Computed values

## ReS2Te2W in P-6m2, No. 187
PBE+D3(BJ) results
density: 9.213 g/cm³
mean distance to the nearest neighbour: 2.555 Å
lattice constant a: 3.372 Å
lattice constant c: 12.62 Å
mean distance from the Re site to its 6 nearest neighbours: 2.407 Å

## SnGe in I-4m2, at 4 GPa
DFT-PBEsol results
volume: 21 Å³/atom

## CuGeMg2O4 in R3m, No. 160
DFT-PBE results
density: 4.891 g/cm³
mean distance to the nearest neighbour: 2.138 Å
lattice constant a: 3.096 Å
lattice constant c: 30.52 Å
mean distance from the Cu site to its 6 nearest neighbours: 2.239 Å

## MoTe2 (molybdenum telluride), nanosheet, ΔL/L_0 = +4.5% along the in-plane direction orthogonal to a shortest lattice vector, other dimensions clamped
HSE06@PBE results
theoretical band gap: 1.5 eV

## ordered Mg0.375Zn0.625O in P3m1, No. 156
DFT-PBE results
hole mass (harmonic mean over directions): 0.908 m_e

## InGa2P3 (indium gallium phosphide) in Imm2, No. 44, at p = 2 GPa
DFT-PBEsol results
static dielectric constant: 13

## intermetallic AlCu in R-3m, No. 166
RPBE+D3 results
density of states within about 0.2 eV of the Fermi level: 0.331 states/eV per atom
mean Fermi velocity: 9.315 10⁵ m/s

## alpha-AuF6O2, biaxial ε_∥ = +3%, (001) plane
r2SCAN+D3(BJ) results
remark: doubtful: the average over energy may be far from the value at the Fermi level itself, and can even change the other way
density of states within about 0.2 eV of the Fermi level: 0.776 states/eV per atom

## w-BN in P63mc
MACE-MPA-0+D3(BJ) (machine-learned potential) results
elastic constant C44: 267.6 GPa

## ordered Hf0.75Ti0.25N in C2/m, No. 12, biaxial ε_∥ = +0.75%, (010) plane
DFT-PBEsol results
density of states within about 0.2 eV of the Fermi level: 0.372 states/eV per atom

## BH4NaO4 in P21/c, No. 14, at p = 2 GPa
PBE+D3(BJ) results
lattice constant a: 6.044 Å
lattice constant b: 10.01 Å
lattice constant c: 5.826 Å
density: 2.088 g/cm³
mean distance to the nearest neighbour: 1.167 Å
shortest distance from Na to its first shell of neighbours: 2.259 Å
observed: BH4NaO4 (P21/c): a = 6.143 Å (X-ray diffraction, on the paper's own axes); BH4NaO4 (triclinic, P-1) at ambient pressure: density = 1.91 g/cm³

## antiperovskite InNSc3, biaxial ε_∥ = +0.5%, (001) plane
DFT-PBE results
density of states within about 0.2 eV of the Fermi level: 0.500 states/eV per atom
energy relative to the unstrained cell: 0.653 meV/atom
mean in-plane stress, positive in tension: 1.152 GPa